First-principles data

| Compound | Space group | experiment | Method | Formation energy [eV/atom] |
|---|---|---|---|---|
| antifluorite potassium selenide | - | formation enthalpy = -395 kJ/mol (298 K) | RPBE | -1.07 |
| L12 FePt3 | Pm-3m | formation enthalpy = -82.78 kJ/mol (high-temperature direct synthesis calorimetry) | PBE+D3 | -0.20 |